Simulation summary

With PET-OMat-S (machine-learned potential), we obtain for CdGeSTe (space group R3m) a second-order elastic constant C11 of 63.22 GPa, a second-order elastic constant C12 of 27.87 GPa, a second-order elastic constant C13 of 5.77 GPa, a second-order elastic constant C33 of 25.23 GPa and a second-order elastic constant C44 of -8.87 GPa. Calculations on TiSnSi2O8 (space group P3, #143) with MACE-MPA-0 (machine-learned potential) yield a volume per atom of 19.5 Å³ per atom. With DFT-r2SCAN, we obtain for InFe3O6 (space group R3, #146) a net spin moment of 0.50 μB per atom. With DFT-PBE, we obtain for NaNdZr2O6 (space group Fm-3m, #225) (at 20 GPa) a lattice parameter a of 7.994 angstrom, a mass per unit volume of 5.795 g/cm^3, an average distance from each atom to its closest neighbor of 2.164 angstrom, a shortest bond length from Nd to its first coordination sphere of 2.826 angstrom, a distance from Nd to its farthest first-shell neighbor of 2.826 angstrom and a dilatation ΔV/V of -9.859 %. Calculations on Ga2AlAs3 (space group I-4m2) with GW (G0W0@PBE) yield a theoretical direct band gap of 1.392 eV. Calculations on AlAsO4 (space group P3_121, #152) ((0001) plane strained biaxially by +3%, remaining dimensions unchanged) with HSE03 yield a theoretical direct band gap of 5.374 eV. Calculations on NaLiClBr (space group R3m) (at 0.5 GPa) with HSE06@PBE yield a theoretical direct band gap of 5.649 eV. With WC, we obtain for Sr2BiNbO6 (space group Amm2) an orientationally averaged effective hole mass (harmonic average) of 1.616 m_e. With DFT-PBE, we obtain for stishovite (SiO2) a volume per atom of 8.0 Å³ per atom. In experiments on SiO2 (P42/mnm), the volume is 7.75 Å³/atom (diffraction). Calculations on TiTaNbSi3 (space group I4mm, #107) with PW91 yield a DOS within ~0.2 eV of E_F of 0.633 states/eV per atom. Calculations on TaW3Ag (space group Cm) (-1% uniaxial strain along [001]) with DFT-r2SCAN yield a strain-induced change in total energy of 1.878 meV atom⁻¹ and a uniaxial tensile stress (negative in compression) of -3.662 GPa. With PET-OMat-S (machine-learned potential), we obtain for Hg3Zn5Se8 (space group P3m1, #156) a volume per atom of 26.2 Å³ per atom. With PET-OMAD-S (machine-learned potential), we obtain for TiNbMo4 (space group P2/m) a ΔE_f of -0.11 eV atom⁻¹. Calculations on Mn3Sn (space group I4/mmm, #139) (under biaxial strain of +2.4% in the (001) plane) with DFT-PBEsol yield an out-of-plane strain ε_⊥ for the (001) orientation of -2.496 %. Calculations on TaTi2VSi4 (space group Pmm2, #25) (with the lattice vectors of HfTi2VSi4) with DFT-PBEsol yield a DOS within ~0.2 eV of E_F of 0.636 states/eV per atom. Calculations on Al2B3N3P2 (space group Cm, #8) (at 15 GPa) with HSE03 yield a theoretical direct band gap of 2.043 eV.